r2SCAN meta-GGA gives orthorhombic Zn4MgSeTe4 [Imm2] (under uniaxial strain of -1.2% in the [001] direction) (remark: without LO-TO splitting) a highest phonon wavenumber at q = 0 (without LO–TO splitting) of 304 cm⁻¹.
GGA-PBEsol predicts that MoMn2Pt [P4/mmm] has a ΔEf of -0.1 eV/atom.
vdW-DF3-opt2 gives Ag2HgSiSe3Te [Cm] (+1.5% biaxial strain in the (001) plane, other dimensions held) a DOS within ~0.2 eV of EF of 0.077 states/eV per atom.
HSE12s gives Ag2In2TeS3 [C2] (on the lattice of Ag2Ga2TeS3) a calculated minimum direct energy gap of 1.611 eV.
GGA-PBEsol gives RbAg3TeSe [P3m1] an average electronic part of the relative permittivity of 5.864 and a n∞ (orientational average) of 2.421.
r2SCAN+rVV10 gives Mn4SSe3 [Cm] (remark: not the ground state) a net magnetic moment μ of 2.5 μB per atom.
GGA-PBEsol gives orthorhombic BiNa2Cs [Pmmn] (-1.5% [010] uniaxial strain, lateral dimensions fixed) a DOS within ~0.2 eV of EF of 0.139 states/eV per atom, an energy relative to the unstrained structure of 0.546 meV/atom and a stress along the uniaxial loading direction (positive for tension) of -0.301 GPa.
B1WC predicts that Sc2InAlN4 [C2/m] (-0.8% uniaxial strain along [100]) has a calculated Eg of 2.7 eV.
GGA-PBEsol gives LiNbO3-type magnesium titanium trioxide (under uniaxial strain of -1.5% in the [0001] direction) an energy relative to the unstrained structure of 1.734 meV/atom and a stress along the uniaxial loading direction (positive for tension) of -3.383 GPa.
DFT-LDA predicts that rhombohedral Hg7S2Se2Te3 [R3m] (remark: doubtful: it includes the strain energy of another functional's geometry) has a ΔEf of -0.2 eV/atom.
HSE06 hybrid DFT gives ilmenite-type lithium metaniobate a calculated minimum direct energy gap of 5.617 eV. As measured, LiNbO3 (R3c) has a smallest direct gap of 4.12 eV (optical absorption).
r2SCAN meta-GGA predicts that tetragonal ordered BeSe0.4Te0.6 [I-4m2] has an average volume per atom of 20 Å³ per atom.